| Crystal | Symmetry | Case | Functional | Remark | Top optical phonon [cm-1] | measured |
|---|---|---|---|---|---|---|
| 1T-HfSe2 | P-3m1 | +0.5% uniaxial strain along [0001] | rev-vdW-DF2 | without LO-TO splitting | 215 | - |
| ordered GeS0.2Se0.2Te0.6 | #8 | (001) in-plane biaxial strain of +2%, no out-of-plane cell relaxation | r²SCAN | without LO-TO splitting | 258 | - |
| Zr2Hf | #191 | biaxially strained by -0.5% in the (0001) plane | GGA-PBEsol | without LO-TO splitting | 169 | - |
| SrMgGa3 | I-4m2 | on the lattice of SrMgAl3 | HSE | without LO-TO splitting | 227 | - |
| ordered Mg0.25Hg0.75O | #215 | - | HISS | without LO-TO splitting | 513 | - |
| AlAgCo2 | #156 | [1-100] axis strained by +2%, remaining dimensions unchanged | SevenNet-l3i5 (machine-learned potential) | without LO-TO splitting | 296 | - |
| PbCdPAs | #160 | - | PET-OMAD-S (machine-learned potential) | without LO-TO splitting | 278 | - |
| Ta3Cr | Immm | - | GGA-PBEsol | without LO-TO splitting | 241 | - |
| CdCu2GeSe3Te | #8 | uniaxially strained by -1% along [010] | MACE-MPA-0 (machine-learned potential) | without LO-TO splitting | 226 | - |
| ZrSe2I2 | #12 | biaxially strained by -1% in the (001) plane | rVV10 | without LO-TO splitting | 293 | - |
| InAu3Sc4 | #166 | - | HSE | without LO-TO splitting | 222 | - |
| MoLaN3 | #26 | uniaxially strained by +0.8% along [010] | r²SCAN | without LO-TO splitting | 929 | - |
| 8H-SiC | P63mc | +3% uniaxial strain along [0001] | r²SCAN | without LO-TO splitting | 912 | unstrained SiC (3-layer polytype, F-43m): highest zone-centre phonon 795 cm⁻¹ (Raman) |
| GaAl2Zr | #139 | - | GGA-PBEsol | without LO-TO splitting | 305 | - |
| AlRu3NbTi | #38 | - | HSE | without LO-TO splitting | 335 | - |
| δ′-niobium mononitride | #194 | - | PET-OMat-S (machine-learned potential) | without LO-TO splitting | 643 | - |